DFT results

cubic germanium(II) telluride (Fm-3m, No. 225) | MACE-MPA-0 (machine-learned potential) | arithmetic mean of the Voigt and Reuss shear moduli: 32.26 GPa | Young's modulus (Voigt–Reuss–Hill average): 79.39 GPa | elastic constant C11: 143.2 GPa | elastic constant C12: 2.02 GPa | elastic constant C44: 17.91 GPa; vs measured: GeTe (R3m): shear modulus = 20 GPa (resonant ultrasound spectroscopy at room temperature), Young's modulus = 50.9 GPa (resonant ultrasound spectroscopy at room temperature)
BaSrTiPbO6 (Pmm2) | DFT-PBEsol (remark: doubtful: it includes the strain energy of another functional's geometry) | formation enthalpy: -2.49 eV atom⁻¹
layered perovskite distrontium titanate, at 4 gigapascals | DFT-PBE | volume: 13.5 Å3/atom; vs measured: Sr2TiO4 (I4/mmm) at ambient pressure: volume = 13.58 Å³/atom (diffraction)
Ni6PtFe (Pmm2, No. 25) | EAM (force field) | K0: 179 GPa